Calculated properties

NaLi2LaBi2 [#164]; GW (G0W0 from HSE06); computed direct band gap 1.380 eV
cubic potassium metatantalate, +2% biaxial (110) strain at constant perpendicular cell length; DD-PBE0; computed direct band gap 4.091 eV; vs lab value: unstrained KTaO3 (Pm-3m): smallest direct gap = 4.15 eV (295 K, spectroscopic ellipsometry)
InGa2AlAs4 [I-4], on the lattice of InGa2AlP4; TASK; computed direct band gap 2.332 eV
Sc2Al3BN6 [#146], +3% biaxial (0001) strain at constant perpendicular cell length; LC-ωPBE; computed direct band gap 9.789 eV
C5H3At2N [Fmm2], on the lattice of C5H3I2N; BEEF-vdW; computed direct band gap 3.060 eV
C2H5N3O3 [#9], at 4 GPa; HSE06+D3(BJ); computed direct band gap 4.582 eV
silver tetrachloroaurate [#12], +3% [001] uniaxial strain; evGW0@r²SCAN; computed direct band gap 3.449 eV
ordered RbTe0.75Se0.25 [#6], (001) plane strained biaxially by +3%; M08-HX; computed direct band gap 4.037 eV
ZrPt2SSe5 [#156]; MN12-SX; computed direct band gap 1.478 eV
Y2S3 [Fddd], +2% biaxial strain in the (001) plane; HSE06; computed direct band gap 2.841 eV; vs lab value: unstrained Y2S3 (monoclinic, P21/m): band gap = 2.58 eV
PbAg2S2 [#141]; mBJ; computed direct band gap 1.902 eV
Sr4Sn3O10 [#139], (100) plane strained biaxially by +2.4%; HSE06; computed direct band gap 3.576 eV
Zn7S3Se4 [#44], (001) plane strained biaxially by +1%; r²SCAN-L; computed direct band gap 1.733 eV
ordered Mg0.6Cd0.2Hg0.2Se0.2Te0.8 [#8]; HSE06; computed direct band gap 1.930 eV
ordered inverse spinel dimagnesium titanate; PBEsol; computed direct band gap 3.489 eV
C20H16Br2 [#2], +1.5% biaxial (001) strain at constant perpendicular cell length; LDA; computed direct band gap 3.371 eV